First-principles data

## Cs$_{2}$Zn$_{3}$N$_{2}$S (space group P6/mmm, no. 191)
SevenNet-l3i5 (machine-learned potential) results
V/N: 28 Å^3/atom

## cubic perovskite sodium niobium oxide
MACE-MPA-0 (machine-learned potential) results
V/N: 13 Å^3/atom
measured: volume 12.24 Å³/atom (diffraction)

## Ni$_{3}$Sn$_{3}$Sb (space group Cm, no. 8), +1% biaxial strain in the (100) plane
PET-OMat-S (machine-learned potential) results
V/N: 18 Å^3/atom

## SnCSi$_{2}$O$_{8}$ (space group C2, no. 5), at 2 GPa
GGA-PBE results
V/N: 12 Å^3/atom

## HfSi$_{4}$C$_{5}$ (space group R3m, no. 160)
GFN1-xTB (tight binding) results
V/N: 12 Å^3/atom

## brookite TiO2 (space group Pbca), +0.8% biaxial strain in the (010) plane
GGA-PBE results
V/N: 11 Å^3/atom
measured: unstrained TiO2 (Pbca): volume 10.72 Å³/atom (diffraction)

## TaCd$_{3}$ (space group Pm$\bar{3}$m, no. 221)
GGA-PBE results
V/N: 20 Å^3/atom

## Cs$_{2}$Ni$_{3}$P$_{2}$I$_{2}$ (space group Fmm2, no. 42)
GGA-PBEsol results
V/N: 28 Å^3/atom

## YCo$_{3}$ (space group R$\bar{3}$m, no. 166), -0.8% biaxial strain in the (0001) plane
PET-OMat-S (machine-learned potential) results
V/N: 14 Å^3/atom
measured: unstrained YCo3 (R-3m): volume 14.79 Å³/atom (diffraction)

## Hf$_{2}$GeSiO$_{8}$ (space group I$\bar{4}$, no. 82)
GGA-PBE results
V/N: 10 Å^3/atom

## In$_{3}$Ga$_{3}$N$_{4}$Sb$_{2}$ (space group Cm, no. 8)
GGA-PBEsol results
V/N: 18 Å^3/atom

## CaCuP (space group P6$_{3}$/mmc, no. 194)
GGA-PBEsol results
V/N: 18 Å^3/atom

## copper indium oxide (space group P4mm, no. 99), at 2 GPa
PET-OMat-S (machine-learned potential) results
V/N: 13 Å^3/atom
measured: CuInO2 (R-3m) at ambient pressure: volume 13.60 Å³/atom (diffraction)

## Na$_{4}$H$_{3}$F (space group Pm$\bar{3}$m, no. 221), +1% uniaxial strain along [110]
GGA-PBEsol results
V/N: 13 Å^3/atom

## TiSnS$_{4}$ (space group P3m1, no. 156)
SevenNet-0+D3(BJ) (machine-learned potential) results
V/N: 21 Å^3/atom

## Pb4SSe3 (space group Pmmm)
r²SCAN+rVV10 results
V/N: 28 Å^3/atom

## 2H-silicon carbide (space group P6$_{3}$mc, no. 186), +1.5% biaxial strain in the (0001) plane
GGA-PBE results
V/N: 11 Å^3/atom
measured: unstrained SiC (P63mc): volume 10.34 Å³/atom (diffraction)

## zinc-blende ZnS
r²SCAN results
V/N: 19 Å^3/atom
measured: volume 19.78 Å³/atom (diffraction)

## beta-tridymite silicon dioxide (space group P6$_{3}$/mmc, no. 194), -3% biaxial strain in the (11-20) plane
BKS (force field) results
V/N: 16 Å^3/atom
measured: unstrained SiO2 (P63/mmc): volume 15.23 Å³/atom (diffraction)

## BaSrHfTiO$_{6}$ (space group Pmmm, no. 47), -0.75% uniaxial strain along [001]
GGA-PBEsol results
V/N: 13 Å^3/atom

## Li2Ni3Ga (space group R-3m), -1% biaxial strain in the (10-10) plane
GGA-PBEsol results
V/N: 12 Å^3/atom

## PdNi$_{2}$ (space group P$\bar{3}$m1, no. 164)
PET-OMat-S (machine-learned potential) results
V/N: 12 Å^3/atom

## Cs$_{2}$Tl$_{2}$Br$_{3}$Cl$_{3}$ (space group Fmm2, no. 42), +1.6% uniaxial strain along [010]
r²SCAN results
V/N: 38 Å^3/atom

## SrCaTi$_{2}$O$_{6}$ (space group I$\bar{4}$2m, no. 121)
r²SCAN results
V/N: 12 Å^3/atom